Simulation summary

| Formula | Space group | System | Functional | Remark | Result | expt. |
|---|---|---|---|---|---|---|
| orthorhombic B7 N8 Sb1 | Imm2, no. 44 | at the lattice parameters of AlB7N8 | PBE+D3(BJ) | - | density of states within about 0.4 eV of the Fermi level 0.169 states/eV per atom | - |
| WRuIr2O8 | Cmmm | +1% biaxial strain in the (010) plane, other dimensions held | DFT-r2SCAN | - | density of states within about 0.4 eV of the Fermi level 0.367 states/eV per atom | - |
| orthorhombic Al5 Cu1 | Pmmn, no. 59 | - | DFT-PBEsol | - | density of states within about 0.4 eV of the Fermi level 0.393 states/eV per atom | - |
| simple cubic tin | - | initial space group: Pm-3m | DFT (LDA) | - | density of states within about 0.4 eV of the Fermi level 0.551 states/eV per atom | - |
| Zr3WMo2N6 | P3m1 | at 20 GPa | DFT-r2SCAN | - | density of states within about 0.4 eV of the Fermi level 0.394 states/eV per atom | - |
| rhombohedral Al2 I2 P2 Zn1 | R3m, no. 160 | at 1 GPa | r2SCAN+rVV10 | - | density of states within about 0.4 eV of the Fermi level 0.321 states/eV per atom | - |
| monoclinic Hf3 N7 Zr4 | C2/m, no. 12 | (100) plane strained biaxially by +3%, remaining dimensions unchanged | DFT-PBE | - | density of states within about 0.4 eV of the Fermi level 0.348 states/eV per atom; energy relative to the unstrained cell 36.70 meV/atom; mean in-plane stress, positive in tension 15.61 GPa | - |
| tetragonal Hf2 Nb1 O8 Ti1 | P-42m, no. 111 | - | DFT-PBE | doubtful: the run may have ended in a false, metastable or unconverged electronic or spin state | density of states within about 0.4 eV of the Fermi level 0.358 states/eV per atom; largest spin moment on one atom 0.000 μB | - |
| tetragonal Ga3 Hf1 Ni12 | P4/mmm, no. 123 | - | DFT (LDA) | doubtful | density of states within about 0.4 eV of the Fermi level 0.761 states/eV per atom; spin polarisation near the Fermi level -11.74 % | - |
| TaNb3Se8 | P2/m | - | MS2 | - | density of states within about 0.4 eV of the Fermi level 0.616 states/eV per atom | - |
| monoclinic Ge3 Si5 V2 W2 | Pm, no. 6 | - | DFT-PBE | - | density of states within about 0.4 eV of the Fermi level 0.318 states/eV per atom | - |
| monoclinic B1 Co1 Fe1 | Cm, no. 8 | uniaxial ε_[010] = +1.6%, ε⊥ = 0 | DFT-PBEsol | - | density of states within about 0.4 eV of the Fermi level 0.877 states/eV per atom; spin polarisation near the Fermi level -32.80 %; largest spin moment on one atom 1.995 μB; uniaxial stress, positive in tension 6.161 GPa | - |
| orthorhombic Nb1 Si8 W3 | Immm, no. 71 | - | DFT-PBEsol | doubtful: the average over energy may be far from the value at the Fermi level itself, and can even change the other way | density of states within about 0.4 eV of the Fermi level 0.233 states/eV per atom | - |
| orthorhombic As3 B2 Sb1 | Cmc2_1, no. 36 | at 16 GPa | DFT-r2SCAN | - | density of states within about 0.4 eV of the Fermi level 0.165 states/eV per atom | - |
| tetragonal Mo5Si3 | I4/mcm | - | SCAN | - | density of states within about 0.4 eV of the Fermi level 0.828 states/eV per atom | - |
| CrMoN2 | Pnnm | - | DFT-PBE | doubtful: the cells may differ in a second way, such as a distortion that only some of them made, so their differences needn't come from the stated change | density of states within about 0.4 eV of the Fermi level 0.628 states/eV per atom; energy relative to the Cc order 4.330 meV/atom | - |
| hexagonal Co1 Mn1 Sc12 Te4 | P-62m, no. 189 | at 8 GPa | AM05 | - | density of states within about 0.4 eV of the Fermi level 0.947 states/eV per atom | - |
| hexagonal Ge3 Zr5 | P6_3/mcm, no. 193 | - | DFT-PBE | - | density of states within about 0.4 eV of the Fermi level 0.503 states/eV per atom | - |
| monoclinic Co3 Ni1 Si8 | C2/m, no. 12 | -1% [010] uniaxial strain | DFT (LDA) | - | density of states within about 0.4 eV of the Fermi level 0.281 states/eV per atom | - |
| hexagonal Mg2Ni | - | under biaxial strain of +2.4% in the (11-20) plane | DFT-r2SCAN | - | density of states within about 0.4 eV of the Fermi level 0.518 states/eV per atom | - |
| trigonal ordered Ti0.75Hf1.25C | P3m1, no. 156 | - | DFT-PBEsol | - | density of states within about 0.4 eV of the Fermi level 0.607 states/eV per atom | - |
| monoclinic Fe3 Ni8 Pt1 | C2/m, no. 12 | - | WC | - | density of states within about 0.4 eV of the Fermi level 0.879 states/eV per atom; spin polarisation near the Fermi level -54.85 %; largest spin moment on one atom 2.903 μB | - |
| hexagonal Al1 C1 Hf1 V1 | P-6m2, no. 187 | P3m1 atomic arrangement with 0% mixed pairs | vdW-DF-cx | - | density of states within about 0.4 eV of the Fermi level 0.503 states/eV per atom | - |
| orthorhombic ordered CaMg1.75Zn0.25 | Amm2, no. 38 | under biaxial strain of +2% in the (001) plane | DFT-PBEsol | - | density of states within about 0.4 eV of the Fermi level 0.674 states/eV per atom; mean in-plane stress, positive in tension 1.224 GPa | - |
| α-silver(II) fluoride | Pbca, no. 61 | - | r2SCAN+rVV10 | - | density of states within about 0.4 eV of the Fermi level 0.503 states/eV per atom | - |
| orthorhombic Nb1 Sn2 | Fddd, no. 70 | -1.2% [001] uniaxial strain | DFT-r2SCAN | - | density of states within about 0.4 eV of the Fermi level 0.477 states/eV per atom | - |
| Fe6CoNi5 | P4/mmm | +3% biaxial strain in the (001) plane | DFT-PBEsol | doubtful: the average over energy may be far from the value at the Fermi level itself, and can even change the other way | density of states within about 0.4 eV of the Fermi level 0.900 states/eV per atom | - |
| Ba3Mo2O7 | I4/mmm | on the lattice of Ba3Zr2O7 | DFT-PBEsol | - | density of states within about 0.4 eV of the Fermi level 0.391 states/eV per atom | - |
| rhombohedral Al2 As5 P2 Sb5 | R3m, no. 160 | - | DFT-PBEsol | - | density of states within about 0.4 eV of the Fermi level 0.285 states/eV per atom | - |
| TiPt3Se4Te4 | P3m1 | - | PBE+D3(BJ) | - | density of states within about 0.4 eV of the Fermi level 0.355 states/eV per atom | - |
| L12 Fe3Ga | - | antiferromagnetic order between adjacent (111) planes | vdW-DF2 | - | density of states within about 0.4 eV of the Fermi level 1.080 states/eV per atom; largest spin moment on one atom 1.794 μB | Fe3Ga (Fm-3m): ordered moment 1.7 μB (for Fe) |
| Janus PtSSe | P3m1, no. 156 | P3m1 atomic arrangement with 100% mixed pairs | rev-vdW-DF2 | - | density of states within about 0.4 eV of the Fermi level 0.161 states/eV per atom; energy relative to the P3m1 order with 60% unlike pairs -3.005 meV/atom | - |